Computed values

Li9Ge4 [P63/mmc], +2.25% shear strain between [1-100] and [11-20]; DFT (PBE); calculated band gap 0.00 eV
SnSiO4 [#18]; r2SCAN+rVV10; calculated band gap 3.24 eV
GeSb2Se2Te2 [#160], under biaxial strain of -1.6% in the (0001) plane; rev-vdW-DF2; calculated band gap 0.00 eV
ilmenite-type MgSnO3 [R-3], +1.5% uniaxial strain along [0001]; DFT-LDA; calculated band gap 2.65 eV [lab value: MgSnO3 (phase not stated): optical gap 3.38 eV (film, direct allowed, spray-deposited from 1:1 Mg:Sn solution, annealed at 500 C, Tauc plot)]
KMnBi [P4/nmm]; DFT (PBEsol); calculated band gap 0.57 eV
Ga5Al3N8 [Cm], -1.2% biaxial strain in the (001) plane; HSE06@PBE; calculated band gap 3.91 eV
cubic diamond (C); rev-vdW-DF2; calculated band gap 4.17 eV [lab value: band gap 5.5 eV (diamond, bulk)]
CdSiAsCl [P3m1], on the lattice of CdSiPCl; r2SCAN+rVV10 (remark: doubtful: so small a gap may close between the k-points); calculated band gap 0.05 eV
In2GaSb2As [#44]; r2SCAN meta-GGA; calculated band gap 0.00 eV
cubic Cs2AgSbCl6, under uniaxial strain of -1% in the [001] direction; PBE0@PBE; calculated band gap 3.00 eV
WIr3O8 [P2/m]; revTPSS; calculated band gap 0.00 eV
TaWC2 [#123], (100) in-plane biaxial strain of +3.6%, no out-of-plane cell relaxation; DFT (PBE); calculated band gap 0.00 eV
hexagonal WC; PBE+SOC; calculated band gap 0.00 eV [lab value: band gap 0 eV (a metal, no gap)]
BiTeCl [P63mc]; HSE06@PBE; calculated band gap 1.70 eV [lab value: band gap 0.7 eV (polar hexagonal layered, optical spectroscopy)]
Cd4S2SeTe [#6], at 1 GPa; HSE06@PBE; calculated band gap 1.09 eV
CdMgCl4, 2D form, under an in-plane biaxial strain of +3.2%; DFT-LDA; calculated band gap 3.76 eV